First-principles data

Compound, Symmetry, Case, Method, Remark, Result, experiment
MoReB2, I41md, -, MACE-MPA-0 (machine-learned potential), without LO-TO splitting, highest Γ-point phonon frequency 650 cm-1, -
La4310 (La4Ni3O10), I4/mmm, +0.5% strain applied along the [001] axis, PBEsol, -, cell parameter a 3.794 Å; cell parameter along the c axis 27.57 Å; crystallographic density D_x 7.462 g cm⁻³; avg. NN distance r_NN 2.067 Å; shortest O–neighbor distance in the first coordination shell 1.897 Å; maximum first-shell bond length around oxygen 2.086 Å, "unstrained La4Ni3O10 (Fmmm): density = 7.16 g/cm³ (powder, 298 K, from literature cell parameters, X-ray density); unstrained La4Ni3O10 (I4/mmm): a = 3.843, c = 27.942 Å (single crystal, 301.15 K, single-crystal X-ray diffraction)"
4H-silicon carbide, P63mc, at 6 GPa, AM05, -, one-third of the trace of the high-frequency dielectric tensor 7.129, "SiC (4H, P63mc) at ambient pressure: electronic permittivity = 6.78 (along c)"
Na2BiAsSnS6, P3, -, LDA, -, volume per atom 22.4 Å³ per atom, -
Cd2ZnN2, I4/mmm, -1.5% strain applied along the [110] axis, PBEsol, -, volume per atom 14.4 Å³ per atom, -
Ga2AlAs2Sb, Imm2, -, r2SCAN, -, maximum first-shell bond length around antimony 2.625 Å, -
Zr3Nb3C4, P3m1, at 5 GPa, LDA (VWN), -, computed band-gap energy 0.00 eV, -
magnesium titanate (MgTiO3), R-3, lattice fixed to that of MgSiO3, r2SCAN, -, shear modulus (VRH average) 114.6 GPa; VRH-averaged elastic modulus E 308.9 GPa; elastic stiffness constant C11 508.6 GPa; elastic stiffness constant C12 317.3 GPa; elastic stiffness constant C13 239.1 GPa, -
pentaniobium trisilicide (Nb5Si3), I4/mcm, "(001) biaxial strain, ε = +2%", PBEsol, -, volume per atom 16.2 Å³ per atom, unstrained Nb5Si3 (I4/mcm): volume = 16.03 Å³/atom (diffraction)
rock-salt indium arsenide, -, "(111)-plane biaxial strain: +1.6%, cell clamped out of plane", PBEsol, -, computed band-gap energy 0.00 eV, unstrained InAs (F-43m): band gap = 0.35 eV (bulk)
KLiNb2O6, R3m, "(0001) biaxial strain, ε = +1.6%", r2SCAN, -, computed band-gap energy 2.48 eV, -
α-calcium pentafluoroaluminate, C2/c, -, PBE, -, volume per atom 13.6 Å³ per atom, volume = 13.09 Å³/atom (diffraction)